First-principles data

We ran MACE-MPA-0 (machine-learned potential) on Fe3Ni3O8 [Imm2] and found that its bulk modulus K is 154 GPa.
When α-cristobalite SiO2 [P41212] is calculated with non-SCC DFTB (tight binding), the mean atomic volume is 13.5 A^3/atom. When it is measured, the volume is 14.27 Å³/atom (diffraction).
We ran PBE on Hf3NbN4 [C2/c] and found that its formation enthalpy is -1.59 eV per atom.
We ran WC on ordered In1.5Al0.5O3 [R3] and found that its calculated Eg is 1.48 eV.
We ran PBE on Sr2GeSi2O8 [P4bm] (remark: doubtful) and found that its calculated Eg is 3.33 eV.
We ran r2SCAN on YLuAl2O6 [P-3m1] (+3.6% [0001] uniaxial strain, lateral dimensions fixed) and found that its me* is 0.39 mₑ.
When zinc-blende Si0.5Ge0.5 is calculated with PET-OMat-S (machine-learned potential), the isotropic shear modulus μ (Hill approximation) is 53.15 GPa, the E_Hill is 128.1 GPa, the C11 is 124.9 GPa, the C12 is 46.12 GPa and the C44 is 64.95 GPa.
We ran PBEsol on Ti4PtAl7 [Pmmm] (remark: doubtful: it includes the strain energy of another functional's geometry) and found that its formation enthalpy is -0.53 eV per atom.
We ran r2SCAN on ordered TaW0.5Mo0.5S4 [Cm] (remark: doubtful: it includes the strain energy of another functional's geometry) and found that its formation enthalpy is -1.08 eV per atom.
We ran SevenNet-0 (machine-learned potential) on Ru3Ni2 [P4/mmm] and found that its isotropic shear modulus μ (Hill approximation) is 41.69 GPa, its E_Hill is 118.5 GPa, its C11 is 332.1 GPa, its C12 is 219.0 GPa, its C13 is 215.8 GPa and its C33 is 297.9 GPa.
We ran LDA on ordered W0.5Mo0.5Si2 [C2/m] (under uniaxial strain of -3% in the [001] direction) and found that its electronic density of states near the Fermi level (within about 0.2 eV) is 0.106 states/eV per atom.
We ran r²SCAN+D3(BJ) on NbMoSe3Te [P3m1] (under biaxial strain of +1% in the (0001) plane) and found that its electronic density of states near the Fermi level (within about 0.2 eV) is 0.508 states/eV per atom, its strain-induced change in total energy is 2.340 meV atom⁻¹ and its mean biaxial stress (tension positive) is 1.859 GPa.
When cubic diamond (carbon) is calculated with HSE06+D4, the calculated Eg is 5.27 eV. Experimentally, it has a band gap of 5.47 eV (diamond, undoped).
We ran PBE on Nb5Al2C3 [R-3m] and found that its formation enthalpy is -0.61 eV per atom.
We ran PBE on K2NiF4-type Sr2MnO4 and found that its calculated Eg is 0.00 eV.
When monoclinic ZrO2 [P21/c] (+1% uniaxial strain along [010]) is calculated with rigid-ion Morse (force field), the mean atomic volume is 11.8 A^3/atom. Experiment gives unstrained ZrO2 (P21/c) a volume of 11.74 Å³/atom (diffraction).